{"formula": "titanium dioxide", "case": "(001) surface slab, approximately 9 Å thick", "xc": "DFT-HSE06", "calculated smallest direct gap [eV]": 4.335}
{"formula": "InBPSb", "sg": "P3m1", "case": "(11-20) surface, 7.8 Å film", "xc": "WC", "calculated smallest direct gap [eV]": 1.024}
{"formula": "CuInTe2", "sg": "I-42d", "case": "(110) surface, 4.5 Å film", "xc": "DFT-PBE", "calculated smallest direct gap [eV]": 0.925, "lab value": "bulk CuInTe2 (I-42d): band gap = 0.98 eV"}
{"formula": "cadmium telluride", "case": "(110) facet, t_film = 7.0 Å", "xc": "DFT-HSE06", "calculated smallest direct gap [eV]": 2.208, "lab value": "bulk CdTe (F-43m): band gap = 1.5 eV (bulk)"}
{"formula": "galena (lead sulfide)", "case": "(001) facet, t_film = 9.0 Å", "xc": "DFT-PBE", "calculated smallest direct gap [eV]": 1.025, "lab value": "bulk PbS (rocksalt, Fm-3m): smallest direct gap = 0.41 eV (300 K, direct)"}
{"formula": "ZrSiC₂", "sg": "P6₃mc, #186", "xc": "HSE06@PBE", "calculated smallest direct gap [eV]": 1.659}
{"formula": "potassium phosphide", "sg": "P6₃/mmc, #194", "xc": "DFT-HSE06", "calculated smallest direct gap [eV]": 0.859}
{"formula": "BiSb₅Se₃Te₆", "sg": "Cm, #8", "case": "freestanding sheet, 2-layer", "xc": "HSE06@PBE", "calculated smallest direct gap [eV]": 0.783}
{"formula": "CdHgZnS₃ (cadmium mercury zinc sulfide)", "sg": "P3m1, #156", "xc": "HSE06@PBE", "calculated smallest direct gap [eV]": 1.367}
{"formula": "wurtzite lithium chloride", "case": "(101̄0) facet, t_film = 13.6 Å", "xc": "PBE+D3(BJ)", "calculated smallest direct gap [eV]": 5.837, "lab value": "bulk LiCl (NaCl structure, Fm-3m): band gap = 9.4 eV"}
{"formula": "PbSi₂C₃", "sg": "Imm2, #44", "xc": "DFT-HSE06", "calculated smallest direct gap [eV]": 1.538}
{"formula": "ordered Sn₀.₃₇₅Ge₀.₆₂₅S₀.₃₇₅Se₀.₆₂₅", "sg": "Pm, #6", "case": "freestanding sheet, 2-layer", "xc": "HSE06@PBE", "calculated smallest direct gap [eV]": 1.183}
{"formula": "chalcopyrite-type zinc tin antimonide", "case": "(110) facet, t_film = 6.7 Å", "xc": "HSEsol", "remark": "doubtful: the gap is so narrow that the bands may be crossed or inverted", "calculated smallest direct gap [eV]": 0.648, "lab value": "bulk ZnSnSb2 (chalcopyrite, I-42d): band gap = 0.4 eV"}
{"formula": "WSSe", "sg": "R3m, #160", "case": "freestanding sheet, 3-layer", "xc": "PBE+D3(BJ)", "calculated smallest direct gap [eV]": 0.702, "lab value": "WSSe (alloy, P63/mmc): optical gap = 1.77 eV (1 layer, micro-photoluminescence peak)"}
{"formula": "Hf3S4Se2", "sg": "Cm", "case": "sheet, 1 layer", "xc": "PBE0@PBE", "calculated smallest direct gap [eV]": 2.550}
{"formula": "B8 magnesium telluride", "case": "(101̄0) facet, t_film = 10.9 Å", "xc": "DFT-r2SCAN", "calculated smallest direct gap [eV]": 2.125, "lab value": "bulk MgTe (F-43m): band gap = 3.5 eV (quoted in the Experimental column of Table 1)"}